Simulation summary

[PBE0] LiZnBO3 in P-1, #2: computed widest gap near the Fermi level = 6.287 eV, computed gap between filled and empty levels = 6.287 eV
[CAM-B3LYP] monoclinic Ga2Se3, In-on-Ga substitution (site 2 of 2), substituted fraction x = 1/12: computed widest gap near the Fermi level = 4.572 eV, computed gap between filled and empty levels = 4.572 eV; vs experiment: undoped Ga2Se3 (β, Cc): band gap = 2.04 eV (77 K, indirect, electroabsorption)
[DFT-LDA] tetragonal SiS2: computed widest gap near the Fermi level = 3.048 eV, computed gap between filled and empty levels = 3.048 eV
[RS-DDH] cubic KTaO3: computed widest gap near the Fermi level = 3.694 eV, computed gap between filled and empty levels = 3.694 eV; vs experiment: band gap = 3.6 eV (powder, diffuse reflectance absorption spectroscopy)
[HSE06 hybrid DFT] TaPO5 in P4/nmm, As substituting for P, 1 in 8: computed widest gap near the Fermi level = 5.466 eV, computed gap between filled and empty levels = 5.466 eV
[r2SCAN meta-GGA] Zn2GeSiN4 in I-42m, #121: computed widest gap near the Fermi level = 2.225 eV, computed gap between filled and empty levels = 2.225 eV
[HSE06 hybrid DFT] K3NaCu2P2 in Pm, #6, Cs-on-K substitution (site 2 of 3), substituted fraction x = 1/12: computed widest gap near the Fermi level = 1.626 eV, computed gap between filled and empty levels = 1.626 eV
[DD-r2SCANH] TiSi2C3 in Cm, #8, neutral C vacancy (site 2 of 6), 48-atom simulation cell: computed widest gap near the Fermi level = 0.951 eV, computed gap between filled and empty levels = 0.951 eV, net spin moment of the cell = 2 μB, largest spin moment on one atom = 0.538 μB
[rVV10] In7GaSe6S2 in P1, #1, neutral native Ga interstitial, 32-atom simulation cell: computed widest gap near the Fermi level = 0.308 eV, computed gap between filled and empty levels = 0.000 eV
[r2SCAN+D3(BJ)] Ba2H3Br in P-3m1, #164: computed widest gap near the Fermi level = 2.641 eV, computed gap between filled and empty levels = 2.641 eV
[DFT-LDA] Cu2ZnSnO4 in C2/m, #12: computed widest gap near the Fermi level = 0.281 eV, computed gap between filled and empty levels = 0.281 eV
[HSE06+D3(BJ)] AgC4NH3I in P-1, #2, Ga-on-C substitution (site 3 of 4), substituted fraction x = 1/16 (remark: doubtful): computed widest gap near the Fermi level = 1.288 eV; vs experiment: undoped AgC4NH3I (P-1): optical gap = 2.92 eV (powder, diffuse reflectance)
[WC] tetragonal SrHfO3, Cd-on-Hf substitution, substituted fraction x = 1/6: computed widest gap near the Fermi level = 3.779 eV, computed gap between filled and empty levels = 0.000 eV; vs experiment: undoped SrHfO3 (cubic perovskite, Pm-3m): band gap = 6.1 eV
[HSE06 hybrid DFT] zincblende MgSe: computed widest gap near the Fermi level = 3.686 eV, computed gap between filled and empty levels = 3.686 eV; vs experiment: band gap = 4.05 eV (zinc blende, 300 K)
[B3PW91] NpO2 in Fm-3m: computed widest gap near the Fermi level = 2.563 eV, computed gap between filled and empty levels = 2.563 eV, largest spin moment on one atom = 3.018 μB; vs experiment: NpO2 (Fm-3m): band gap = 2.85 eV (film, 295 K, optical absorption)
[r2SCAN+D3(BJ)-ATM] In2GaP3 in P21, #4, Al-on-Ga substitution, substituted fraction x = 1/4: computed widest gap near the Fermi level = 1.417 eV, computed gap between filled and empty levels = 1.417 eV
[DFT-LDA] In3GaSe2S2 in P3m1, #156, Sn-on-In substitution (site 4 of 6), substituted fraction x = 1/18: computed widest gap near the Fermi level = 0.256 eV, computed gap between filled and empty levels = 0.000 eV
[HSE06+D3(BJ)] TiSn2S2Se4 in P-3m1, #164: computed widest gap near the Fermi level = 0.608 eV, computed gap between filled and empty levels = 0.608 eV
[HSE06 hybrid DFT] Na12P4SbSe15 in R3m, #160: computed widest gap near the Fermi level = 0.978 eV, computed gap between filled and empty levels = 0.000 eV, largest spin moment on one atom = 0.293 μB
[GW (G0W0@HSE06)] PbCO2Cl in C2/m, #12, Te-on-Cl substitution, substituted fraction x = 1/8 (remark: doubtful): computed widest gap near the Fermi level = 2.163 eV
[r2SCAN+D3(BJ)] titanite-type CaGe2O5 in C2/c, #15, In-on-Ge substitution (4-fold site), substituted fraction x = 1/8: computed widest gap near the Fermi level = 2.599 eV, computed gap between filled and empty levels = 0.130 eV
[DD-r2SCANH] InAl6N7 in Imm2, #44, Mg-on-Al substitution (site 2 of 3), 8.33% Mg-doped: computed widest gap near the Fermi level = 2.904 eV, computed gap between filled and empty levels = 0.000 eV, net spin moment of the cell = 1 μB, largest spin moment on one atom = 0.326 μB
[HSE06 hybrid DFT] RuCd2C6N6 in P-31m, As substituting for N, 1 in 18: computed widest gap near the Fermi level = 3.205 eV, computed gap between filled and empty levels = 3.205 eV
[r2SCAN meta-GGA] ScBi2SbSe6, As substituting for Se (site 2 of 6) in a sheet, 1 in 24: computed widest gap near the Fermi level = 1.102 eV, computed gap between filled and empty levels = 0.000 eV